DFT results

Calculations on V2F5 (space group C2/c) with r2SCAN+rVV10 yield a highest magnetic moment on any atom of 1.92 μB and an energy gain of the FM state over the most stable alternative spin configuration of 6.9 meV per magnetic atom. With r2SCAN meta-GGA, we obtain for boron oxide (B2O3) (space group C2) a volume per atom of 13 Å³ per atom. When B2O3 (P3121) is measured, the volume is 9.05 Å³/atom (diffraction). Calculations on TiAuAl (space group F-43m) with r2SCAN meta-GGA yield a computed minimum direct band gap of 1.02 eV. Calculations on Li2ZrS3 (space group C2/c) with r2SCAN meta-GGA yield a volume per atom of 18 Å³ per atom. With r2SCAN meta-GGA, we obtain for Ca2Ni3Ge2 (space group Pmma) a volume per atom of 18 Å³ per atom. With r2SCAN meta-GGA, we obtain for manganese silicon nitride (MnSiN2) (space group Pna21) a computed band gap of 2.5 eV. Measurements on it find a band gap of 3.5 eV (powder, diffuse reflectance). With r2SCAN+rVV10, we obtain for Rb2CuInBr6 (space group R3) a magnetic moment per atom of 0.0 μB per atom. With r2SCAN+rVV10, we obtain for Tl2PbHgSe4 (space group I-42m) a formation enthalpy of -0.3 eV per atom. With DFT (PBE), we obtain for MgBe2B2N4 (space group P4/m) a volume per atom of 7 Å³ per atom. With r2SCAN+rVV10, we obtain for Sr2CrRuO6 (space group Fm-3m) a magnetic moment per atom of 0.0 μB per atom. Calculations on Na2NiF4 (space group I4/mmm) with r2SCAN+rVV10 yield a formation enthalpy of -2.6 eV per atom. With r2SCAN meta-GGA, we obtain for Ca3GdSi8 (space group P-4m2) a highest magnetic moment on any atom of 7.05 μB, a saturation magnetization of 0.00 T, a modulus of the electron spin polarization P(E_F) of 0.0 % and an energy gain of the FM state over the most stable alternative spin configuration of -1 meV per magnetic atom.